DFT results

- hexagonal Al1 C2 Mn4 Sn1 (space group P6̄m2): DFT-PBEsol (remark: not the ground state) bulk modulus 167 GPa
- tetragonal Hf4 Se1 (space group I4̄2d), (1 0 0) surface, 8.2 Å thick layer: optB88-vdW work function 3.2 eV
- orthorhombic Cd1 Cs4 F8 Fe1 (space group Cmmm): PBE0 net magnetic moment 0.3 μB per atom
- monoclinic Mg1 Pt2 Si2 (space group C2/m), (0 1 0) surface, 10.3 Å thick layer: EV93 work function 3.9 eV
- LaHfAu2Ga2 (space group P-6m2), (11-20) surface, 6.7 Å film: hybrid DFT (HSE06) density of states within about 0.2 eV of the Fermi level 0.533 states/eV per atom
- trigonal Pb5 S5 Se1 Sn1 (space group P3m1), Te_Se, 1 of 4 replaced: DFT (r2SCAN) substitution energy 0.5 eV
- Zn2In3 (space group P4/mbm), (100) surface, 10.8 Å film: hybrid DFT (HSE06) computed band gap 0.0 eV
- K4Cu2SbBi (space group Amm2), Si substituting for Sb, 1 in 4: PET-OMat-S (machine-learned potential) substitution energy 1.7 eV
- hexagonal Bi1 In1 N2 Ti4 (space group P6̄m2), (112̄0) surface, 4.8 Å thick layer: DFT (r2SCAN) mean distance to the nearest neighbour 2.222 Å, distance between the film's outermost nuclei 4.403 Å, shortest distance between two atoms 1.959 Å
- tetragonal FeGa₃ (iron trigallide) (space group P4₂/mnm): hybrid DFT (HSE06) computed band gap 0.9 eV
- Mg6YTi (space group P4/mmm), Sc substituting for Y, 1 in 4: PBEsol+DMFT largest lasting moment of a d shell in the paramagnet 2.045 μB, largest instantaneous moment of a d shell 2.530 μB
- tetragonal BSb (boron antimonide) (space group P4₂/mnm): TASK hole mass (harmonic mean over directions) 0.236 m_e
- monoclinic Cu3 Pd4 Sn2 (space group C2/m): mTASK density of states within about 0.2 eV of the Fermi level 0.257 states/eV per atom
- orthorhombic Cd2 K2 Rb1 S8 Si2 Tl1 (space group P222): DFT-PBEsol mean electron effective mass 0.48 electron masses
- YPd2Al (space group P63/mmc), Cd substituting for Al, 1 in 8: hybrid DFT (HSE06) substitution energy 1.0 eV
- tetragonal Au1 P4 Sn5 (space group I4/mmm): r2SCAN+SOC (remark: doubtful: it includes the strain energy of another functional's geometry) formation energy 0.0 eV per atom
- monoclinic In1 Na1 Se1 Te1 (space group Cc): hybrid DFT (HSE06) computed widest gap near the Fermi level 2.183 eV, computed gap between filled and empty levels 2.183 eV
- orthorhombic La3 Ni1 Pt2 Sn2 Zn1 (space group Amm2), (0 1 0) surface, 19.4 Å thick layer: DFT (r2SCAN) density of states within about 0.2 eV of the Fermi level 0.627 states/eV per atom
- TiMo3Se2Te6 (space group P3m1), neutral Te vacancy (site 3 of 6), 36-atom cell: DFT (LDA) density of states within about 0.4 eV of the Fermi level 0.399 states/eV per atom
- tetragonal Cu1 Ga1 Mn4 Se8 (space group I4̄m2), V_Se⁰ (next to 1 Ga and 3 Mn), pure-element reservoirs, 28-atom supercell: DFT (r2SCAN) formation energy 2.0 eV
- Zn2WO4 (space group C2/c), (001) surface, 4.3 Å film: DFT (r2SCAN) (remark: doubtful: the cells may differ in a second way, such as a distortion that only some of them made, so their differences needn't come from the stated change) surface energy 0.9 J/m²
- cubic In2 Ir1 (space group Fm3̄m): PET-MAD-S 1.6 (machine-learned potential) shear modulus (Hill average) 28.83 GPa, Young's modulus (Hill average) 79.91 GPa, elastic constant C11 160.5 GPa, elastic constant C12 94.62 GPa, elastic constant C44 26.39 GPa, Poisson's ratio (Hill average) 0.386
- orthorhombic Ca2 In1 (space group Pnma): DFT-PBEsol lattice constant a 7.097 Å, lattice constant b 5.301 Å, lattice constant c 9.838 Å, density 3.499 g/cm³, mean distance to the nearest neighbour 3.239 Å, shortest distance between two atoms 3.189 Å [measured: a = 7.275, b = 5.371, c = 9.99 Å (diffraction, on the paper's own axes)]
- monoclinic Ag1 Sr1 Te3 V1 (space group P2₁/m), (0 0 1) surface, 9.4 Å thick layer: HISS ionization potential 5.5 eV
- Y2IrSi (space group Amm2), (010) surface, 10.3 Å film: DFT (r2SCAN) work function 3.7 eV
- monoclinic Ag1 F8 La2 (space group C2/m), (0 1 0) surface, 16.9 Å thick layer: DFT-PBEsol density of states within about 0.2 eV of the Fermi level 0.426 states/eV per atom
- orthorhombic Ga2 N4 Sn1 Zn1 (space group Pmm2), Pb_Sn, 1 of 4 replaced: MS1 (remark: doubtful: it includes the strain energy of another functional's geometry) substitution energy 1.9 eV
- tetragonal Ag4 Ca1 P2 (space group P4₂/mnm): PET-MAD-S 1.6 (machine-learned potential) formation energy -0.3 eV per atom
- rhombohedral Fe3 Ir1 (space group R3̄m): SevenNet-l3i5 (machine-learned potential) formation energy 0.0 eV per atom
- rhombohedral ordered Rb₀.₈K₀.₂H (space group R3̄m), V_Rb⁰ (site 2 of 2), 40-site supercell: DFT (r2SCAN) net spin moment of the cell 0.999 μB, largest spin moment on one atom 0.125 μB
- tetragonal Al4 Ni3 Pt1 (space group I4/mmm), Al_Pt⁰, 32-site supercell: optB88-vdW density of states within about 0.4 eV of the Fermi level 0.383 states/eV per atom
- trigonal C1 N3 Nb3 Zr1 (space group P3m1), (112̄0) surface, 6.1 Å thick layer: DFT (r2SCAN) density of states within about 0.2 eV of the Fermi level 0.584 states/eV per atom